Calculated properties

## Sc2ZrZnC (space group No. 123)
PBEsol results
calculated electronic band gap: 0.00 eV

## ordered WS0.75Se1.25 (space group No. 156), (0001) in-plane biaxial strain of +2.4%, no out-of-plane cell relaxation
HSE06+D3(BJ) results
calculated electronic band gap: 0.55 eV

## monoclinic copper germanium sulphide, +1.6% [001] uniaxial strain
HLE16 results
calculated electronic band gap: 0.74 eV
observed: unstrained Cu2GeS3 (Cc): band gap = 1.65 eV (powder, 295 K, quantum-efficiency edge)

## Ti2CN (space group No. 58)
r2SCAN+SOC results
calculated electronic band gap: 0.00 eV

## AlHCl (space group No. 139)
PBEsol results
calculated electronic band gap: 2.06 eV

## Pd2In3 (space group No. 164), -1% [11-20] uniaxial strain
HSE06 results
calculated electronic band gap: 0.00 eV

## ScNi3B2 (space group No. 191)
LDA (VWN) results
calculated electronic band gap: 0.00 eV

## NaAgHgGeSSe3 (space group P1), +2% biaxial strain in the (010) plane, other dimensions held
HSE06 results
calculated electronic band gap: 1.09 eV

## AgGaSTe (space group No. 24)
HSE06 results
calculated electronic band gap: 1.57 eV

## VPt2S5Se (space group No. 156)
r2SCAN+D3(BJ) results
calculated electronic band gap: 0.00 eV

## Al5Sb3O3 (space group Pmm2)
HSE06 results
calculated electronic band gap: 0.00 eV

## ScInN2 (space group Pmmn)
DD-r2SCANH results
calculated electronic band gap: 2.92 eV

## W4Ru3 (space group No. 160)
r2SCAN+D3(BJ)-ATM+SOC results
calculated electronic band gap: 0.00 eV

## In2GaAlP4 (space group No. 6)
HSE06 results
calculated electronic band gap: 1.78 eV
observed: Al0.25Ga0.25In0.5P (alloy, F-43m): band gap = 2.25 eV (disordered alloy, at direct-indirect crossover composition)

## AgCuIn2 (space group No. 38)
mBEEF results
calculated electronic band gap: 0.00 eV

## NiO (space group R-3m), -2.25% uniaxial strain along [11-20]
HSE06 results
remark: doubtful: the k-points may have missed a band edge, or a crossing of bands
calculated electronic band gap: 4.58 eV
observed: unstrained NiO (R-3m): band gap = 4.0 eV (powder, O K-edge x-ray emission and absorption)